Calculated properties

intermetallic Au2Cu3Al5 in C2/m, no. 12 by DFT-PBE -> volume 15.6 Å³ per atom
intermetallic Co2PtAl in Pmmm, no. 47 by EAM (force field) -> volume 13.2 Å³ per atom
lithium scandium bismuth sulfide (Li2ScBiS4) in C2/m, no. 12 by DFT-PBEsol -> volume 19.1 Å³ per atom
hexagonal tungstia in P6/mmm, no. 191 by DFT-PBEsol -> volume 15.1 Å³ per atom [measured: volume = 14.99 Å³/atom (diffraction)]
Lu2Si2O7 in C2/m by MACE-MPA-0 (machine-learned potential) -> volume 12.7 Å³ per atom [measured: volume = 12.51 Å³/atom (293 K, diffraction)]
In3PSbAs in Pmm2, no. 25 by SevenNet-l3i5 (machine-learned potential) -> volume 30.7 Å³ per atom
SnSiO4 in P2_1, no. 4 by SevenNet-0 (machine-learned potential) -> volume 15.7 Å³ per atom
GeSiCSn in P3m1 by PET-OMAD-S (machine-learned potential) -> volume 18.3 Å³ per atom
YInGeSiO7 in P1, no. 1 by SevenNet-0 (machine-learned potential) -> volume 13.4 Å³ per atom
hafnium tungsten oxide (HfWO4) in Pc, no. 7 by DFT-PBE -> volume 11.2 Å³ per atom
InBP2 in P3m1, no. 156 by DFT-PBE -> volume 18.3 Å³ per atom
orthorhombic germanium(II) selenide by rev-vdW-DF2 -> volume 23.6 Å³ per atom [measured: volume = 22.57 Å³/atom (diffraction)]
fcc lanthanum metal in Fm-3m, no. 225 by DFT-r2SCAN -> volume 37.1 Å³ per atom [measured: volume = 37.03 Å³/atom (diffraction)]
lithium tungsten oxide (Li4WO4) in I4/m, no. 87 by DFT-PBE -> volume 10.5 Å³ per atom
Ge2Si3 in Cm by SevenNet-0 (machine-learned potential) -> volume 21.6 Å³ per atom
gallium aluminum arsenide (GaAl4As5) in I-4, no. 82 by MACE-MPA-0+D3(BJ) (machine-learned potential) -> volume 22.8 Å³ per atom
intermetallic Ni4Mn3Al in Im-3m, no. 229 by SevenNet-l3i5 (machine-learned potential) -> volume 12.3 Å³ per atom
titanium nickel silicide (TiNiSi4) in R-3m, no. 166 by DFT-PBEsol -> volume 14.4 Å³ per atom
Ca2Al7GaO14 in P1 by MACE-MPA-0+D3(BJ) (machine-learned potential) -> volume 12.7 Å³ per atom
Nb2CN in Imm2, no. 44 by DFT-PBEsol -> volume 10.7 Å³ per atom
calcium zinc antimonide (CaZn2Sb2) in P-3m1, no. 164 by DFT-PBEsol -> volume 24.7 Å³ per atom [measured: volume = 25.50 Å³/atom (diffraction)]
manganese ruthenium phosphide (MnRuP2) in Pmc2_1, no. 26 by DFT-PBE -> volume 12.4 Å³ per atom
LaScO3 (lanthanum scandium oxide) in P3m1, no. 156 by DFT-r2SCAN -> volume 13.9 Å³ per atom [measured: LaScO3 (Pnma): volume = 13.31 Å³/atom (diffraction)]
Li2TaSbO6 in R-3, no. 148 by MACE-MPA-0+D3(BJ) (machine-learned potential) -> volume 10.6 Å³ per atom
intermetallic GdPd3 in Pm-3m, no. 221 by MACE-MPA-0 (machine-learned potential) -> volume 18.1 Å³ per atom [measured: volume = 16.98 Å³/atom (diffraction)]
InAlN2 in Pna21 by DFT-PBEsol -> volume 12.7 Å³ per atom
intermetallic AgCuAl3 in P3m1, no. 156 by DFT-PBEsol -> volume 16.0 Å³ per atom
InAl2Sb3 in P3m1 by PET-MAD-S 1.6 (machine-learned potential) -> volume 31.2 Å³ per atom
rubidium silver hafnium telluride (RbAgHfTe3) in P2_1/m, no. 11 by DFT-PBEsol -> volume 31.2 Å³ per atom [measured: volume = 31.51 Å³/atom (diffraction)]
Al3P2As in Imm2 by DFT-PBE -> volume 21.7 Å³ per atom
Sn3S4TeSe in P3m1, no. 156 by PBE+D3(BJ) -> volume 24.2 Å³ per atom
tantalum titanium vanadium selenide (Ta2TiVSe8) in C2/m, no. 12 by DFT-PBEsol -> volume 20.6 Å³ per atom